[BEEF-vdW] Cu3Sn (P63/mmc): cell volume per atom = 15.0 Å^3/atom; vs observed: Cu3Sn (Cmcm): volume = 14.29 Å³/atom (293 K, diffraction)
[r2SCAN meta-GGA] La2Ag3AuSi4 (C222), at 3 GPa: cell volume per atom = 19.2 Å^3/atom
[r²SCAN+D3(BJ)] S (Cmme), at 1.5 GPa: cell volume per atom = 22.3 Å^3/atom; vs observed: S (Fddd) at ambient pressure: volume = 26.15 Å³/atom (293 K, diffraction)
[DFT (PBEsol)] Mo2ZrHf3N6 (P-6m2): cell volume per atom = 10.9 Å^3/atom
[DFT-LDA] Hf2CN4 (P-3m1): cell volume per atom = 11.8 Å^3/atom
[DFT (PBEsol)] GaIn5As6 (P-4m2): cell volume per atom = 27.3 Å^3/atom
[SCAN+rVV10] CaMnTe2O8 (C2/m): cell volume per atom = 13.9 Å^3/atom
[r2SCAN meta-GGA] AlGaSc2N4 (P4/mmm): cell volume per atom = 10.3 Å^3/atom
[PET-OMat-S+D3(BJ) (machine-learned potential)] ordered Hf0.5Ti0.5S3 (Pm): cell volume per atom = 18.8 Å^3/atom
[PET-MAD-S 1.6+D3(BJ) (machine-learned potential)] AlInLi2Te4 (I-4): cell volume per atom = 30.8 Å^3/atom
[HSE06 hybrid DFT] Hf3Al2B4 (R32), -0.8% uniaxial strain along [1-100]: cell volume per atom = 12.3 Å^3/atom
[SevenNet-l3i5 (machine-learned potential)] PtSrGe3 (Fmm2): cell volume per atom = 21.3 Å^3/atom
[r2SCAN meta-GGA] AlScN2 (C2/m), -3% biaxial strain in the (100) plane: cell volume per atom = 9.5 Å^3/atom
[HSE12s+SOC] ZnTl2 (I4/mcm): cell volume per atom = 25.1 Å^3/atom
[PET-OMAD-S (machine-learned potential)] GaTi3 (Pmmn): cell volume per atom = 15.8 Å^3/atom; vs observed: GaTi3 (P63/mmc): volume = 16.54 Å³/atom (diffraction)
[r²SCAN+rVV10] Rh2RuTi3 (P4/mmm): cell volume per atom = 14.5 Å^3/atom
[DFT-LDA] V4AuSiC2 (P-6m2): cell volume per atom = 11.4 Å^3/atom
[MS0] Ta8Cd (I4/mmm): cell volume per atom = 17.8 Å^3/atom
[r2SCAN meta-GGA] ZrHfSi2O8 (I-4), +2.4% biaxial strain in the (001) plane: cell volume per atom = 10.0 Å^3/atom
[DFT (PBEsol)] vacancy-ordered double perovskite ZrCs2Br6: cell volume per atom = 35.0 Å^3/atom
[DFT (PBEsol)] ordered Ta1.5Nb0.5Re (P4/mmm): cell volume per atom = 16.4 Å^3/atom
[r²SCAN+rVV10] Hg6S2TeSe3 (P1): cell volume per atom = 28.7 Å^3/atom
[MACE-MPA-0 (machine-learned potential)] HfLaNaO4 (P4/nmm): cell volume per atom = 15.1 Å^3/atom
[DFT (PBEsol)] Mg2NaCsAs2 (P4mm): cell volume per atom = 28.3 Å^3/atom
[r²SCAN+D3(BJ)] Mo3HfN4 (I4/mmm): cell volume per atom = 10.4 Å^3/atom
[MACE-MPA-0+D3(BJ) (machine-learned potential)] AgSr2LiO4 (P4/mmm), +1.5% uniaxial strain along [001]: cell volume per atom = 14.2 Å^3/atom
[DFT (PBEsol)] MgLa2SnO6 (R-3), +2.4% uniaxial strain along [0001]: cell volume per atom = 12.9 Å^3/atom
[r2SCAN meta-GGA] Nb3Cu (Pm-3n): cell volume per atom = 16.6 Å^3/atom
[DFT (PBEsol)] FeLiI4 (I-4): cell volume per atom = 36.7 Å^3/atom
[rVV10] PtSnHfS6 (P3m1): cell volume per atom = 21.8 Å^3/atom
[DFT (PBEsol)] Fe2CaSi2N (I4/mmm): cell volume per atom = 13.6 Å^3/atom
[r2SCAN meta-GGA] Sn8Si7C (R3m): cell volume per atom = 25.8 Å^3/atom